crystal; symmetry; system; functional; remark; result; experiment
ordered Mg0.25Cd0.75Te; Cm; (010) in-plane biaxial strain of +1.2%; DFT (PBEsol); -; "a-axis length 17.11 angstrom; b 4.516 angstrom; c lattice constant 7.993 angstrom; theoretical density 5.301 g/cm³; mean distance to the closest neighbouring atom 2.804 angstrom; smallest first-neighbour distance of cadmium 2.809 angstrom"; -
Sc2Pd3Al3; P-4m2; -; DFT (PBE); doubtful: it includes the strain energy of another functional's geometry; formation energy per atom -0.66 eV atom⁻¹; -
LaOBiS2; P4/nmm; ε_[110] = -0.75%, uniaxial; r2SCAN+rVV10; -; computed VBM–CBM gap 1.08 eV; LaOBiS2 (P4/nmm): optical gap 1.0 eV (from a Tauc plot that assumes a direct transition, at an unstated temperature, by diffuse reflectance, on a powder)
Bi2FeAlO6; R3; +1.6% biaxial strain in the (11-20) plane; DFT (PBE); -; magnetic moment per atom 0.50 μ_B/atom; -
Sb2Te3 (antimony tritelluride); -; 2D slab; DFT (PBEsol); -; lowest zone-centre optic mode frequency (negative when imaginary) 47.99 1/cm; -
Fe2Si; P63/mmc; -; DFT (PBEsol); -; magnetic moment per atom 1.03 μ_B/atom; -
Ga2CaAs2; R-3m; uniaxial [11-20] strain of +2%, laterally clamped; PET-OMAD-S (machine-learned potential); without LO-TO splitting; highest phonon wavenumber at q = 0 (without LO–TO splitting) 267 1/cm; -
cubic lead titanium oxide; -; Pmmm initial structure; vdW-DF-C09; -; compression modulus 194 GPa; PbTiO3 (P4mm): bulk modulus 81.56 GPa